- N (P-1), at 1 GPa: HSE06+D3(BJ) calculated smallest direct gap 8.964 eV, hole mass (harmonic mean over directions) 4.039 m_e; vs observed: N2 (Pa-3): optical gap = 8.5 eV (film, 6 K, VUV absorption)
- Ta8Li (I4/mmm): PET-OMAD-S (machine-learned potential) elastic constant C44 57.08 GPa, Poisson's ratio (Hill average) 0.383, longitudinal speed of sound in a polycrystal 3.752 km/s, transverse speed of sound in a polycrystal 1.635 km/s, elastic Debye temperature 213.2 K
- Li4H16As3PC4O12 (P1): r²SCAN+D3(BJ) calculated smallest direct gap 5.482 eV
- Fe2PdPtTe8 (C2/m), ε_biax = +1% in the (001) plane: PBEsol+DMFT largest lasting moment of a d shell in the paramagnet 0.892 μB, largest instantaneous moment of a d shell 1.818 μB, mass enhancement of the quasiparticles 1.705
- TiOF2 (P4/mmm): PBEsol elastic constant C44 44.20 GPa, Poisson's ratio (Hill average) 0.279, longitudinal speed of sound in a polycrystal 8.839 km/s, transverse speed of sound in a polycrystal 4.894 km/s, elastic Debye temperature 674.3 K
- MoPtGa (Cmmm), +1% uniaxial strain parallel to [100]: HISS+SOC density of states within about 0.2 eV of the Fermi level 0.400 states/eV per atom
- BaSeF6 (C2): LDA calculated smallest direct gap 4.428 eV
- TaPtSSe3 (P3m1): rVV10 formation energy -0.59 eV/atom
- La2CrAlO6 (P4/mmm): LAK (remark: not the ground state) net magnetic moment 0.30 μB/atom
- Sr2Ti3O8 (C2/m): ωB97X calculated band gap 9.51 eV
- NaAlSiTe4 (I-4): vdW-DF2 hole mass (harmonic mean over directions) 0.662 m_e
- Al5N2P2Sb (R3m), on the lattice of Ga5N2P2Sb: r2SCAN (remark: doubtful) density of states within about 0.2 eV of the Fermi level 0.161 states/eV per atom